Calculated properties

K2TaBr4I2 (space group I4/mmm) by LDA → atomic volume 31 Å^3/atom
Ga2Al2PSbAs2 (space group Pm) by r2SCAN+D3(BJ) → atomic volume 23 Å^3/atom
Mg3Ta2TiOs6 (space group Cmmm) by r2SCAN → atomic volume 15 Å^3/atom
Nb3VB4 (space group Pc) by HSE06 → atomic volume 11 Å^3/atom
Rh3PtAl4 (space group Pmmm) by PBEsol → atomic volume 13 Å^3/atom
Al3Pt2 (space group P-3m1) by EAM (force field) → atomic volume 16 Å^3/atom
TaMo5W3 (space group Imm2) by r2SCAN → atomic volume 16 Å^3/atom
EuPtGe3 (space group I4mm) by SevenNet-l3i5 (machine-learned potential) → atomic volume 21 Å^3/atom; vs expt.: volume = 20.05 Å³/atom (293 K, diffraction)
Sc3Fe2Cu (space group P4/mmm) by r2SCAN → atomic volume 16 Å^3/atom
Ca2Zn11CuGe4 (space group I4/mmm) by r2SCAN → atomic volume 17 Å^3/atom
tetragonal Pt3Al (space group P4/mbm) by EAM (force field) (remark: doubtful) → atomic volume 15 Å^3/atom
BaAg3Sb2 (space group C2/m) by r2SCAN → atomic volume 26 Å^3/atom
Pt4In (space group I4/m) by PET-OMAD-S (machine-learned potential) → atomic volume 16 Å^3/atom
ZrGeO4 (space group P21/c) by r2SCAN → atomic volume 11 Å^3/atom; vs expt.: ZrGeO4 (I41/a): volume = 10.41 Å³/atom (diffraction)
SrLaCu2Sb2 (space group P-3m1) by r2SCAN → atomic volume 25 Å^3/atom
ordered Mn3Ge0.5Si0.5 (space group Pm-3) by PBEsol → atomic volume 11 Å^3/atom
Zn2CdHg4STe6 (space group Cm) by PET-MAD-S 1.6 (machine-learned potential) → atomic volume 32 Å^3/atom
Sr2YO3 (space group C2/m) by HISS → atomic volume 16 Å^3/atom
Mn2Ni3 (space group C2/m) by MACE-MPA-0 (machine-learned potential) → atomic volume 11 Å^3/atom
beta-BaZrF6 by HSE06 → atomic volume 15 Å^3/atom; vs expt.: volume = 15.02 Å³/atom (293 K, diffraction)
ErNi2Ge2 (space group I4/mmm) by PBEsol → atomic volume 16 Å^3/atom
MoSn2O6 (space group P42/mnm) by PBEsol (remark: doubtful) → atomic volume 12 Å^3/atom
Zr4GaSi (space group I422) by OFR2 → atomic volume 19 Å^3/atom
In5AlP6 (space group Pm) by r2SCAN → atomic volume 25 Å^3/atom